DFT results

Crystal  Symmetry  Case  Functional  Volume [Å³ per atom]  experiment
C12H16NiO2S8  P-1  at a pressure of 2 GPa  r²SCAN+D3(BJ)  10.7  C12H16NiO2S8 (P-1) at ambient pressure: volume 12.35 Å³/atom (150 K, diffraction)
Br5CuK4  R3m  -  PET-MAD-S 1.6 (machine-learned potential)  42.3  -
CO2  Pbcn  at a pressure of 2 GPa  HSE06+D3  13.1  CO2 (Pa-3) at ambient pressure: volume 14.82 Å³/atom (150 K, diffraction)
NNbO2Sr  P4/mmm  -  WC  13.0  -
TaNbN2  P-3m1  -  r²SCAN  10.8  -
Ca3O7Ti2  Cmc21  at a pressure of 10 GPa  r²SCAN  11.3  -
AgAl2CuTe4  Ama2  -  PET-MAD-S 1.6 (machine-learned potential)  29.3  -
Al3MoTi4  P4/mmm  -  r²SCAN-L  15.9  -
C6H28N6S6Pb2  P-1  -  PBEsol  11.2  -
Ba3Be3As2PH3  R3  +2.4% biaxial strain in the (10-10) plane  r²SCAN  18.8  -
GeNiSiZr2  C2/m  biaxial ε_∥ = +2.4%, (001) plane  PBEsol  16.5  -
Ni6PbTi  P4/mmm  -  WC  12.3  -